Q: What does r2SCAN+rVV10 give for CsBrF6 (R-3)?
A: The E_form is -1.64 eV/atom.

Q: What does r²SCAN give for TiRbF5 (P4/m)?
A: The E_form is -3.57 eV/atom.

Task: estimate the r²SCAN result for PbInSrH (P63mc).
Answer: E_form -0.42 eV/atom

Q: What does rev-vdW-DF2 give for SCl2I2 (P2/c)?
A: The E_form is -0.12 eV/atom.

Task: estimate the r2SCAN+rVV10 result for H3AsO3 (R-3).
Answer: E_form -1.11 eV/atom

Task: estimate the r²SCAN result for Al2RhMn (P4/mmm).
Answer: E_form -0.68 eV/atom

Q: What does r2SCAN+rVV10 give for Ba5H2O2I4 (Ama2)?
A: The E_form is -2.08 eV/atom.

Task: estimate the r²SCAN result for Ni3MgH (Pm-3m).
Answer: E_form -0.11 eV/atom

Q: What does r²SCAN give for Sc2Hg4O5 (C2/m)?
A: The E_form is -1.83 eV/atom.

Experiment gives PbO (β (yellow)) a formation enthalpy of -51.94 kcal/mol, or -1.126 eV/atom (298 K).
Task: estimate the r2SCAN+rVV10 result for PbO (P21/m).
Answer: E_form -1.26 eV/atom

Experimentally, SbTeI (C2/m) has a formation enthalpy of -55.9 kJ/mol (at 298 K, by electromotive force measurements).
Task: estimate the r2SCAN+rVV10 result for SbTeI (F-43m).
Answer: E_form -0.25 eV/atom

Q: What does r²SCAN give for Ni3CdH (Pm-3m)?
A: The E_form is 0.04 eV/atom.

Q: What does HSE06+D3 give for SrSiP2 (I4/mcm)?
A: The E_form is -0.81 eV/atom.

Q: What does r²SCAN give for SrCd3 (P63/mmc)?
A: The E_form is -0.27 eV/atom.

Task: estimate the optB86b-vdW result for Bi2OS2 (P4/nmm).
Answer: E_form -0.76 eV/atom

Q: What does HSE06 give for Cs2LaAcO4 (P-3m1)?
A: The E_form is -2.56 eV/atom.